First-principles data

Q: What does PET-OMat-S (machine-learned potential) give for Al7InN8 (P3m1)?
A: The energy of mixing from InN and AlN in the P63mc structure is 36.29 meV/atom.

Task: estimate the PBE+D3 result for Bi1 Sb1 Se1 Te2 (R3m).
Answer: elastic constant C33 51.89 GPa and elastic constant C44 35.01 GPa

Q: What does HSE give for Sn2SSe (Pmn21)?
A: The theoretical widest gap near the Fermi level is 1.205 eV and the theoretical gap between filled and empty levels is 1.205 eV.

Task: estimate the rev-vdW-DF2 result for a two-dimensional crystal of C1 Ge1 Pb1 Te1 (P3m1) (3 layers).
Answer: density of states within about 0.2 eV of the Fermi level 0.246 states/eV per atom

Task: estimate the GGA-PBE result for a neutral hydrogen interstitial (H_i) in Al4 Ta1 Ti1 (Amm2) (36-atom cell).
Answer: largest shift of a host atom 0.076 Å

Q: What does DFT-LDA give for 9R-zinc sulphide?
A: The theoretical band gap is 2.16 eV.
Experimentally, ZnS (phase not stated) has a band gap of 3.54 eV (bulk).

Task: estimate the r²SCAN result for the (110) surface of PaSO (F-43m) (8.4 Å film).
Answer: mean distance to the nearest neighbour 2.291 Å, distance between the film's outermost nuclei 8.214 Å and shortest distance between two atoms 2.067 Å

Q: What does PBE+D4 give for the (0001) face of 4H hexagonal elemental silver (16.3 Å film) (remark: doubtful: it includes the strain energy of another functional's geometry)?
A: The surface energy is 1.27 J/m2.
Experimentally, Ag (Fm-3m) has a mean surface energy of 1.14 J/m² (crystal-vapour).

Task: estimate the HSE06@PBE result for Cl8 Hf1 Zr1 (P2).
Answer: theoretical band gap 5.23 eV

Task: estimate the GGA-PBE result for Ni1 Pd1 Si2 (P21/m).
Answer: density of states within about 0.2 eV of the Fermi level 0.312 states/eV per atom

Q: What does GGA-PBE give for Ir1 O5 W1 (Amm2)?
A: The density of states within about 0.2 eV of the Fermi level is 0.244 states/eV per atom.

Q: What does rigid-ion Morse (force field) give for tetragonal BTO (P4mm) (remark: doubtful)?
A: The volume is 12.8 Å³/atom.
Measurements on it find a volume of 12.86 Å³/atom (diffraction).